Simulation summary

| formula | symmetry | system | measured | method | remark | result |
|---|---|---|---|---|---|---|
| CrRh2Sn | I4/mmm | - | - | PBEsol+SOC | - | electronic DOS in a window of about ±0.4 eV centered on the Fermi energy 0.632 states/eV per atom; maximum local spin moment 2.768 μ_B; largest magnitude of the atomic orbital moment μL 0.001 μ_B |
| KNaGe2H6 | Pm | - | - | DFT (r2SCAN) | - | atomic volume 15.6 Å3/atom |
| LaPdZnSi2 | I-4m2 | - | - | DFT (r2SCAN) | without LO-TO splitting | highest Γ-point phonon frequency 386 cm-1 |
| CsGdS2 | P6_3/mmc | - | - | DFT (PBEsol) | - | magnetic moment per atom 1.75 μB/atom |
| Ag3Ga | P-6m2 | - | - | DFT (r2SCAN) | - | computed Eg 0.00 eV |
| InGa2B2Sb5 | R3m | at 1.5 GPa | - | HISS | - | computed Eg 0.00 eV |
| Cd2ZnS3 | P3m1 | - | - | DFT (r2SCAN) | - | softest optical mode frequency at q = 0 (negative if unstable) 37.36 cm-1; orientation-averaged phonon thermal conductivity at 300 K 8.213 W m⁻¹ K⁻¹; κL (⊥ c, 300 K) 8.088 W m⁻¹ K⁻¹; phonon thermal conductivity along the c-axis at 300 K 8.463 W m⁻¹ K⁻¹; average lattice thermal conductivity of the isotopically pure crystal at 300 K 8.537 W m⁻¹ K⁻¹ |
| Ba3Mg4O7 | Immm | - | - | DFT (PBEsol) | - | formation energy per atom -2.26 eV atom⁻¹ |
| VMoSe3Te | P3m1 | - | - | DFT-LDA | - | maximum local spin moment 0.649 μ_B |
| Ti3MoAl2 | P4/mmm | on the lattice of Ti3MoGa2 | - | hybrid DFT (HSE06) | - | electronic DOS in a window of about ±0.2 eV centered on the Fermi energy 0.401 states/eV per atom |
| Ti2ZrZn3 | P4/mmm | - | - | r²SCAN+SOC | - | atomic volume 16.2 Å3/atom |
| Mg2Cd3S4Te | R3m | - | - | DFT (PBEsol) | - | atomic volume 25.8 Å3/atom |
| Ti2IrSi2 | Immm | - | - | optB88-vdW | doubtful: the average over energy may be far from the value at the Fermi level itself, and can even change the other way | electronic DOS in a window of about ±0.4 eV centered on the Fermi energy 0.757 states/eV per atom |
| Ni3WB4 | Cm | - | - | DFT (PBEsol) | - | electronic DOS in a window of about ±0.4 eV centered on the Fermi energy 0.423 states/eV per atom; isotropic shear modulus μ (Hill approximation) 96.92 GPa; Hill-averaged Young's modulus 261.4 GPa; frequency of the highest optical mode at Γ in the computed cell 781.6 cm-1; ΔE_mix vs. Cmcm WB and Cmcm NiB 99.00 meV atom⁻¹; isotropic Poisson ratio (VRH) 0.349 |
| LaPbSOCl | Pm | - | - | DFT (PBEsol) | doubtful: the cell and its end members may not have kept one structure | ΔE_mix vs. P21/m LaPbO2Cl and P21/m LaPbS2Cl 39.79 meV atom⁻¹ |
| FeCo2Sb | I4/mmm | - | - | DFT (PBEsol) | without LO-TO splitting | highest Γ-point phonon frequency 240 cm-1 |
| CsMgBiBr6 | P312 | - | - | DFT-LDA | without LO-TO splitting | highest Γ-point phonon frequency 253 cm-1 |
| NbTiMn4 | F-43m | - | - | PET-OMat-S (machine-learned potential) | - | polycrystalline longitudinal sound velocity 5.568 km s⁻¹; transverse acoustic velocity vT in polycrystalline form 2.551 km s⁻¹; Debye temperature ΘD from the average sound velocity 364.4 K |
| SbP3 | R3 | - | - | DFT-LDA | doubtful | mean clamped-ion dielectric constant 21.45; zero-frequency electronic refractive index (directional average) 4.632 |
| chalcopyrite CdGeP2 | I-42d | +0.5% biaxial strain in the (001) plane | unstrained CdGeP2 (I-42d): volume = 22.15 Å³/atom (diffraction) | DFT-LDA | - | atomic volume 21.9 Å3/atom |
| AuIn2 | Fm-3m | +0.8% uniaxial strain along [111] | unstrained AuIn2 (Fm-3m): volume = 22.91 Å³/atom (diffraction) | MS1 | - | atomic volume 23.2 Å3/atom |
| CsAlSe2 | Ama2 | - | - | DFT (r2SCAN) | - | frequency of the highest optical mode at Γ in the computed cell 444.5 cm-1 |
| Al2IBr | C2/m | - | - | DFT-LDA | doubtful: it includes the strain energy of another functional's geometry | formation energy per atom -0.56 eV atom⁻¹ |
| KRhTe2 | R-3m | - | - | PBEsol0 | - | computed Eg 1.58 eV |
| Li2TlPO4 | I-42m | - | - | HISS+SOC | without LO-TO splitting | highest Γ-point phonon frequency 1034 cm-1 |
| TiCu5 | Cmmm | - | - | DFT (PBEsol) | - | formation energy per atom 0.01 eV atom⁻¹ |
| Mo4SnPN2 | P-6m2 | on the lattice of Ti4SnPN2 | - | vdW-DF3-opt1 | - | electronic DOS in a window of about ±0.2 eV centered on the Fermi energy 0.788 states/eV per atom |
| LaSrMg4 | F-43m | - | - | MACE-MPA-0 (machine-learned potential) | - | atomic volume 29.8 Å3/atom |
| L10 VPt | - | - | volume = 14.08 Å³/atom (diffraction) | TM | - | atomic volume 13.9 Å3/atom |
| Hf3TiCN3 | Pmm2 | - | - | DFT (PBEsol) | - | atomic volume 11.1 Å3/atom |
| Zn3ScAlS6 | R3m | - | - | rVV10 | - | bulk elastic modulus 66 GPa |
| Na2CaPbCl6 | R3 | - | - | PET-OMat-S (machine-learned potential) | - | atomic volume 28.5 Å3/atom |